First-principles data

Mn1 O6 Sr2 Zr1 (Fm-3m, cubic) by HSE06 (remark: not the ground state) => largest spin moment on one atom 2.707 μB
NiWO4 (P2/c) by HISS (remark: not the ground state) => largest spin moment on one atom 1.782 μB [measured: ordered moment 2.25 μB (for Ni, by neutron diffraction, on a single crystal)]
Cu2NiSiO4 (P2/m), +1.6% uniaxial strain along [001], other dimensions held by PBE0 => largest spin moment on one atom 1.714 μB, energy relative to the unstrained cell 3.903 meV/atom, uniaxial stress, positive in tension 7.631 GPa
B2 Fe1 O6 Y1 (R-3, rhombohedral) by PBEsol+SOC (remark: not the ground state) => largest spin moment on one atom 4.054 μB, largest orbital moment on one atom, in size 0.018 μB
NdInOSe2 (P4/nmm) by r2SCAN => largest spin moment on one atom 2.897 μB
F1 I3 Li2 V1 (Immm, orthorhombic) by r2SCAN => largest spin moment on one atom 2.343 μB
Sc3FeO (Pm-3m) by HSE06 => largest spin moment on one atom 3.198 μB
Cl8 Cu1 Pd1 Sr2 (Fmmm, orthorhombic) by TM (remark: not the ground state) => largest spin moment on one atom 0.539 μB, energy of mixing from SrCuCl4 and SrPdCl4 in the I4/mcm structure 0.050 meV/atom
B2 Co3 Ho1 (P6/mmm, hexagonal), uniaxial [11-20] strain of +3% by PBEsol+SOC => largest spin moment on one atom 3.565 μB [measured: unstrained B2 Co3 Ho1 (phase not stated): ordered moment 5.08 μB (for Ho, 4.5 K, neutron diffraction)]
F6 Fe1 La1 (Fm-3m, cubic), biaxial ε∥ = +0.8%, (110) plane by r2SCAN => largest spin moment on one atom 4.199 μB, energy relative to the unstrained cell 0.914 meV/atom, mean in-plane stress, positive in tension 0.931 GPa
Re2MoS4Se2 (P-6m2) by HSEsol => largest spin moment on one atom 0.489 μB
Cu2CoSiSe2Te2 (C2) by mBEEF (remark: not the ground state) => largest spin moment on one atom 2.312 μB
nickel(II) metavanadate (C2/m, monoclinic) by optB86b-vdW => largest spin moment on one atom 1.450 μB
Gd3 Rb1 S6 Tl2 (C2/m, monoclinic) by PBEsol+U => largest spin moment on one atom 6.868 μB
MnPt3O6 (Cmmm) by HSE06 (remark: not the ground state) => largest spin moment on one atom 4.487 μB
Mn1 Se4 Sn1 Tl2 (I-42m, tetragonal) by CAM-B3LYP (remark: doubtful: the result may have an error that comes from the set-up or the analysis) => largest spin moment on one atom 4.569 μB
Fe1 La2 Li1 O6 (R-3, rhombohedral) by r2SCANh (remark: not the ground state) => largest spin moment on one atom 2.612 μB
Mn1 O6 Sr2 Te1 (Fm-3m, cubic) by HSE12 (remark: not the ground state) => largest spin moment on one atom 4.396 μB
Ba2LaRuO6 (P-1), +0.5% biaxial strain in the (100) plane by TPSSh (remark: not the ground state) => largest spin moment on one atom 2.068 μB [measured: unstrained Ba2LaRuO6 (P-1): ordered moment 1.96 μB (powder, for Ru, neutron diffraction)]
rhombohedral bismuth iron oxide, biaxial ε∥ = -2%, (0001) plane by PBEsol => largest spin moment on one atom 3.482 μB, energy relative to the unstrained cell 9.572 meV/atom, mean in-plane stress, positive in tension -6.431 GPa [measured: BiFeO3 (R3c): ordered moment 3.9 μB (for Fe, give or take 0.2, including the spin that spreads onto neighbouring oxygen, at 5 K, by inelastic neutron scattering, on a single crystal)]
Ba2 Cu1 Ni1 O4 (C2/m, monoclinic), biaxial ε∥ = -3%, (001) plane by r2SCAN+rVV10 => largest spin moment on one atom 0.559 μB, energy relative to the unstrained cell 19.30 meV/atom, mean in-plane stress, positive in tension -6.960 GPa
RuCuBi2O6 (R3), at 6 GPa by HSE06 (remark: not the ground state) => largest spin moment on one atom 1.618 μB
CdI2-type vanadium(II) iodide by HSE06+D3 => largest spin moment on one atom 2.700 μB
cubic perovskite CsVF3 by r2SCAN+D3(BJ) => largest spin moment on one atom 2.456 μB